AuGdLa [Amm2, no. 38]
functional: r²SCAN
average volume per atom: 29.3 Å³/atom

Ca2Ge6Ni [C2/m, no. 12]
functional: r²SCAN
average volume per atom: 19.7 Å³/atom

CdTe [I4/m]
functional: PBE
average volume per atom: 43.1 Å³/atom
experiment: CdTe (F-43m): volume 34.01 Å³/atom (diffraction)

GdNaS2 [R-3m, no. 166]
functional: PBE
average volume per atom: 23.5 Å³/atom
experiment: volume 23.27 Å³/atom (diffraction)

InSe [C2/m, no. 12]
functional: vdW-DF3-opt2
average volume per atom: 31.5 Å³/atom

GaLiP2S6 [P312, no. 149]
functional: r2SCAN+rVV10
average volume per atom: 19.8 Å³/atom

MgO6Ra2Te [P63mc, no. 186]
functional: r²SCAN
average volume per atom: 14.8 Å³/atom

Pt2Se3Tl [P-3m1, no. 164]
functional: r2SCAN+rVV10
average volume per atom: 23.0 Å³/atom